First-principles data

Crystal & Symmetry & System & observed & Functional & Remark & Result \\
\hline
Ta3V2N5 & P-6m2 & O substituting for N (site 1 of 3), 1 in 20 & - & r2SCAN & - & lattice parameter a 2.873 Å; cell length c 13.93 Å; avg. dopant–NN distance (6 neighbors) 2.184 Å; relative change in volume per atom 0.157 % \\
NaCsPH & P3m1 & - & - & r2SCAN & - & lattice parameter a 5.105 Å; cell length c 4.884 Å \\
SrPdCuAsSb & Cmme & - & - & PBEsol & - & lattice parameter a 6.365 Å; lattice parameter b 6.374 Å; cell length c 10.10 Å \\
Nb$_{2}$Hf$_{2}$CN$_{3}$ & P4/mmm & Zr$_\text{Hf}$ center (next to 6 N), 1 in 8 & - & r2SCAN & - & lattice parameter a 4.482 Å; cell length c 4.519 Å; avg. dopant–NN distance (6 neighbors) 2.277 Å; relative change in volume per atom 0.245 % \\
AlLa$_{5}$Se$_{8}$ & I$\bar{4}$ & - & - & PBEsol & - & lattice parameter a 8.961 Å; cell length c 8.922 Å \\
Ca2CuO3 & Immm & - & a = 3.259, b = 3.779, c = 12.239 Å (diffraction, on the paper's own axes), density 4.21 g/cm³ (single crystal, X-ray density) & r2SCAN & - & lattice parameter a 3.255 Å; lattice parameter b 3.793 Å; cell length c 12.14 Å; crystal density 4.247 g cm⁻³; nearest-neighbor distance averaged over all atoms 2.052 Å; average distance from O to the nearest atom 1.927 Å \\
LaAlGeO₅ & #15 & N_{O} defect (3-fold site), on 1 of 20 sublattice sites & - & r2SCAN & - & lattice parameter a 6.685 Å; lattice parameter b 8.948 Å; cell length c 6.951 Å; avg. dopant–NN distance (2 neighbors) 1.883 Å; relative change in volume per atom 1.072 % \\
Al$_{8}$Mn$_{5}$ & R3m & Cd$_\text{Al}$ center (next to 9 Al and 3 Mn), 1 in 16 & - & PBEsol & doubtful & lattice parameter a 12.64 Å; cell length c 7.685 Å; avg. dopant–NN distance (12 neighbors) 2.673 Å; relative change in volume per atom 3.740 % \\